How well do first-principles methods describe tetragonal LaOCl?

Density
- calculated, PBEsol: 5.56 g/cm³
- calculated, vdW-DF3-opt2: 5.49 g/cm³
- calculated, r2SCANh: 5.38 g/cm³
- calculated, PBE: 5.307 g/cm³
- calculated, r2SCAN+rVV10: 5.45 g/cm³
- calculated, optB86b-vdW: 5.47 g/cm³
- calculated, HSE06: 5.38 g/cm³
- calculated, r2SCAN+D4: 5.42 g/cm³
- calculated, r²SCAN: 5.36 g/cm³
- measured: 5.41 g/cm³ (PbFCl type, X-ray density from lattice constants, X-ray diffraction)

Lattice constant a
- calculated, r2SCAN+D4: 4.109 Å
- calculated, RPBE: 4.166 Å
- calculated, HSE06: 4.106 Å
- calculated, vdW-DF2: 4.212 Å
- calculated, rVV10: 4.144 Å
- calculated, r²SCAN: 4.118 Å
- calculated, PBE0: 4.113 Å
- calculated, r2SCAN+rVV10: 4.102 Å
- calculated, HSE06+D3: 4.068 Å
- calculated, AM05: 4.082 Å
- calculated, PBEsol: 4.072 Å
- calculated, LDA: 4.034 Å
- calculated, PBE: 4.129 Å
- calculated, vdW-DF-cx: 4.078 Å
- measured: 4.119 Å

Volume
- calculated, LDA: 18.33 Å³/atom
- calculated, PBE+D3: 19.29 Å³/atom
- calculated, r2SCANh: 19.58 Å³/atom
- calculated, CHGNet 0.3.0+D3(BJ) (machine-learned potential): 19.17 Å³/atom
- calculated, vdW-DF-cx: 19.03 Å³/atom
- calculated, MS2: 19.33 Å³/atom
- calculated, r²SCAN: 19.64 Å³/atom
- calculated, HSE06+D3: 18.78 Å³/atom
- calculated, PBE: 19.85 Å³/atom
- calculated, PBEsol: 18.92 Å³/atom
- calculated, PBEsol+SOC: 18.92 Å³/atom
- calculated, MACE-MPA-0 (machine-learned potential): 19.57 Å³/atom
- calculated, HSE06: 19.59 Å³/atom
- calculated, PBE0: 19.57 Å³/atom
- measured: 19.47 Å³/atom (293 K, diffraction)
- measured: 19.46 Å³/atom (diffraction)

Lattice constant c
- calculated, vdW-DF-cx: 6.867 Å
- calculated, MS2: 6.902 Å
- calculated, AM05: 6.89 Å
- calculated, r2SCAN+rVV10: 6.896 Å
- calculated, r2SCAN+D4: 6.913 Å
- calculated, PBE: 6.986 Å
- calculated, LDA: 6.759 Å
- calculated, PBEsol: 6.844 Å
- calculated, HSE06: 6.946 Å
- calculated, rev-vdW-DF2: 6.902 Å
- calculated, PBE0: 6.94 Å
- calculated, PBE+D3: 6.882 Å
- calculated, r²SCAN: 6.947 Å
- calculated, optB88-vdW: 6.919 Å
- measured: 6.88 Å (301 K, X-ray powder diffraction)

Formation energy
- calculated, MACE-MPA-0 (machine-learned potential): -3.332 eV/atom
- calculated, PBEsol: -3.248 eV/atom
- calculated, HSE06: -3.334 eV/atom
- calculated, LDA: -3.477 eV/atom
- calculated, r2SCAN+rVV10: -3.585 eV/atom
- calculated, BLYP: -3.261 eV/atom
- calculated, revPBE: -3.027 eV/atom
- calculated, r²SCAN: -3.511 eV/atom
- calculated, MS2: -3.317 eV/atom
- calculated, HSE06+D3: -3.465 eV/atom
- calculated, vdW-DF2: -3.529 eV/atom
- calculated, PBE: -3.171 eV/atom
- calculated, PBE0: -3.369 eV/atom
- calculated, r2SCAN+D4: -3.575 eV/atom
- measured: -243.8 kcal/mol, or -3.524 eV/atom (formation enthalpy, 298 K)
- measured: -1014 kJ/mol, or -3.502 eV/atom (formation enthalpy, powder, average of published experimental values)
- measured: -1011 kJ/mol, or -3.493 eV/atom (formation enthalpy)